BiFeTe2Zr2 [P-4m2], (001) plane strained biaxially by +3% / PW91 / average DOS within approximately ±0.2 eV of the Fermi level 0.726 states/eV per atom / spin polarization around the Fermi energy -21.81 % / maximum site-projected spin moment 2.530 μ_B
CuLi2NaSe4Ti [P-42m], at 4 GPa / PBE / a-axis length 6.026 Å / length of lattice vector c 5.571 Å / theoretical density 3.810 g/cm^3 / average nearest-neighbor distance 2.450 Å / shortest Li–X distance (X in the first shell) 2.522 Å / longest Li bond length in the first coordination shell 2.522 Å
As2Cd2Sr [P-3m1], (0001) plane strained biaxially by -1.2% / HSE06@PBE / computed electronic band gap 0.95 eV
S7SeSn3V [P3m1] / PBE+D3(BJ) / computed electronic band gap 0.00 eV
Cs2GeI6Pb [P4/mmm], at 1.5 GPa / PBE+D3 / computed minimum direct band gap 0.228 eV
alpha-Ti [P63/mmc] / PET-OMat-S (machine-learned potential) / Hill-averaged shear modulus G_H 60.14 GPa / modulus of elasticity (Hill average) 152.1 GPa / C11 196.0 GPa / C12 45.69 GPa / C13 71.55 GPa / C33 202.3 GPa; vs measured: shear modulus 45 GPa (polycrystal, 298 K, commercial purity, grade 1, typical, torsion), Young's modulus 116 GPa (hcp, 293 K), C11 162.4 GPa (α, hexagonal close-packed, single crystal, 298 K, adiabatic), C12 92 GPa (hcp, single crystal, 298 K), C13 69 GPa (hcp alpha, single crystal, ultrasonic), C33 180.7 GPa (single crystal)
Mg3SeTe2 [P63mc] / PBE / minimum optical phonon frequency ω_min at the Γ point (imaginary modes negative) 23.87 1/cm / average high-frequency dielectric constant 5.278
L10 CuNi, +1% [100] uniaxial strain / PBEsol / minimum optical phonon frequency ω_min at the Γ point (imaginary modes negative) 202.0 1/cm
rock-salt NaBr [Fm-3m], +4.5% biaxial strain in the (001) plane / PBEsol / strain energy per atom 13.83 meV per atom / mean in-plane stress σ_∥ (positive = tensile) 1.665 GPa
S2V [P-3m1] / LDA / average DOS within approximately ±0.2 eV of the Fermi level 0.686 states/eV per atom / mean Fermi velocity ⟨v_F⟩ 3.421 10⁵ m/s
GaIn2P3 [I-4m2], (001) biaxial strain, ε_∥ = -3%, ε_⊥ = 0 / SevenNet-0 (machine-learned potential) (remark: without LO-TO splitting) / highest-frequency Γ mode without LO–TO splitting 356 1/cm
ZnSiO3 [Pnma] / PBEsol / average volume per atom 8.4 A^3/atom; vs measured: ZnSiO3 (C2/c): volume 11.05 Å³/atom (diffraction)
Ca3SbPO8 [R3m] / PBEsol / average electron effective mass 0.46 mₑ
Al2N4ScY [Pmm2] / PBE / longest Al bond length in the first coordination shell 2.303 Å
zinc-blende GaSb [F-43m], (110) plane strained biaxially by +1.6% / LDA / theoretical density 5.593 g/cm^3 / average nearest-neighbor distance 2.635 Å / shortest Sb–X distance (X in the first shell) 2.635 Å / longest Sb bond length in the first coordination shell 2.652 Å / out-of-plane strain ε_⊥ for the (110) orientation -0.832 %; vs measured: unstrained GaSb (zincblende, F-43m): density 5610 kg/m³ (298 K)
Ag2Ba2BiP [P-6m2] / optB88-vdW (remark: doubtful) / average DOS within approximately ±0.2 eV of the Fermi level 0.076 states/eV per atom
Cd3CoF9Rb [Cc] / PBE+U / total magnetic moment per atom 0.21 Bohr magnetons per atom
CrHf4N6Nb [P-3m1], +2.4% [0001] uniaxial strain / PBEsol (remark: doubtful) / strain energy per atom 5.277 meV per atom
Mn9Ni3O16 [C2] / PBE+U / maximum site-projected spin moment 4.550 μ_B
CoIrRu [P3m1] / MACE-MPA-0 (machine-learned potential) (remark: not the ground state) / minimum optical phonon frequency ω_min at the Γ point (imaginary modes negative) 99.30 1/cm
Fe4Ni [Fmmm], (001) plane strained biaxially by -0.5% / PET-OMat-S (machine-learned potential) / average volume per atom 11.3 A^3/atom
Li7Cu2N3 [R-3m] / MACE-MPA-0+D3(BJ) (machine-learned potential) / minimum optical phonon frequency ω_min at the Γ point (imaginary modes negative) -201.1 1/cm
ordered Mg0.5Cd0.5S [P3m1] / PBEsol+D3 / average volume per atom 23.0 A^3/atom
Al2InN5Sc2 [Imm2], Imm2 ordering, 68% unlike pairs / r2SCAN / E_rel (reference: Imm2 ordering, 37% unlike pairs) 41.53 meV per atom